Computed values

Compound & Symmetry & System & measured & Functional & Remark & Result \\
\hline
SrTiN$_{2}$ & #129 & under an applied pressure of 5 GPa & - & DFT (PBEsol) & - & V/N 13.7 Å3/atom \\
InGa$_{3}$Al$_{2}$P$_{6}$ & #156 & - & - & PET-OMAD-S (machine-learned potential) & without LO-TO splitting & top zone-centre optical mode 444 cm-1 \\
2H-CuInO$_{2}$ & - & - & CuInO2 (3-layer polytype, R-3m): highest zone-centre phonon 678 cm⁻¹ (powder, Raman) & DFT-LDA & without LO-TO splitting & top zone-centre optical mode 738 cm-1 \\
AgAu7 & Fm-3m & - & - & DFT-LDA & doubtful: it includes the strain energy of another functional's geometry & formation enthalpy 0.04 eV atom⁻¹ \\